Calculated properties

Q: What does LDA+SOC give for zinc telluride (+1.5% [111] uniaxial strain)?
A: The volume is 27.4 Å³/atom.
Measurements on unstrained ZnTe (F-43m) find a volume of 28.08 Å³/atom (diffraction).

Q: What does MS2 give for hcp aluminium [#194] (+0.8% [0001] uniaxial strain)?
A: The volume is 16.5 Å³/atom.
As measured, unstrained Al (Fm-3m) has a volume of 16.60 Å³/atom (diffraction).